Sn$_2$ZrS$_3$Se$_3$ in P3m1, no. 156, -1% (0001) biaxial strain
functional: r2SCAN+D3(BJ)
elastic strain energy: 2.358 meV per atom
mean in-plane normal stress in the tension-positive convention: -1.563 GPa

omega-Nb
functional: DFT (r2SCAN)
average volume per atom: 18 Å³/atom
experiment: Nb (Im-3m): volume = 18.56 Å³/atom (diffraction)

K2BaSrI6 in C2/m
functional: DFT (PBEsol)
mean clamped-ion dielectric constant: 3.479
isotropically averaged refractive index n(λ → ∞): 1.865

Cu$_3$SbS$_4$ in P$\bar{4}$3m, no. 215, uniaxially strained by -1.2% along [111]
functional: DFT (r2SCAN)
remark: without LO-TO splitting
ω$_{max}$(Γ): 306 cm⁻¹
experiment: Cu3SbS4 (I-42m): highest zone-centre phonon = 344 cm⁻¹ (film, Raman)

GeSi$_{10}$C in P3m1, no. 156, -2% (0001) biaxial strain
functional: DFT (r2SCAN)
average volume per atom: 18 Å³/atom

CuMgBa in P4/nmm, no. 129
functional: DFT (r2SCAN)
density: 4.106 g/cm³
⟨d$_{NN}$⟩: 2.955 angstrom
lattice parameter along the a axis: 4.368 angstrom
c-axis lattice parameter: 9.548 angstrom
mean Cu-site bond distance (CN = 4): 2.737 angstrom

WSi$_2$C$_3$ in Imm2, no. 44, uniaxially strained by -0.75% along [001]
functional: DFT (r2SCAN)
frequency of the lowest Γ-point optical mode (negative values denote imaginary frequencies): 180.5 cm⁻¹

Ta2AgAl5 in P4/mmm
functional: hybrid DFT (HSE06)
average volume per atom: 16 Å³/atom

AuSbS$_2$ in Pnma, no. 62
functional: DFT-LDA
calculated min. direct gap: 0.702 eV

ZrSi$_2$ in P6$_2$22, no. 180
functional: LDA (VWN)
remark: doubtful: it includes the strain energy of another functional's geometry
relative total energy (Cmcm phase taken as zero): 135.3 meV per atom

B2 RuAl in Pm-3m, -4.5% uniaxial strain along [111]
functional: r2SCAN+rVV10
density of states within about 0.2 eV of the Fermi energy: 0.712 states/eV per atom
average v$_F$: 6.011 10⁵ m/s
Drude plasma energy ħω_p averaged over directions: 8.173 eV
free-carrier plasma energy in the ab plane: 8.108 eV
unscreened plasma frequency along c: 8.300 eV
direction-averaged ρλ: 5.536 10⁻¹⁶ Ω m²

Hf2Zr2S5Te3 in Pm
functional: r2SCAN+D3(BJ)
calculated energy gap: 0.0 eV

Cu$_3$InO$_2$ in R$\bar{3}$m, no. 166
functional: DFT (r2SCAN)
frequency of the lowest Γ-point optical mode (negative values denote imaginary frequencies): 61.80 cm⁻¹

WC-type ZrTe, uniaxial ε_[11$\bar{2}$0] = +1.5%, ε$_⊥$ = 0
functional: CHGNet 0.3.0 (machine-learned potential)
remark: doubtful: it relaxed to a cell whose proportions differ from the given one's by over 8%; without LO-TO splitting
ω$_{max}$(Γ): 152 cm⁻¹

rock-salt SrO in Fm-3m, -2.4% biaxial strain in the (110) plane
functional: PBEsol+D3
average volume per atom: 16 Å³/atom
experiment: unstrained SrO (Fm-3m): volume = 14.99 Å³/atom (diffraction)

Au$_2$Zr in I4/mmm, no. 139, fixed NbAu$_2$ cell
functional: hybrid DFT (HSE06)
remark: without LO-TO splitting
ω$_{max}$(Γ): 205 cm⁻¹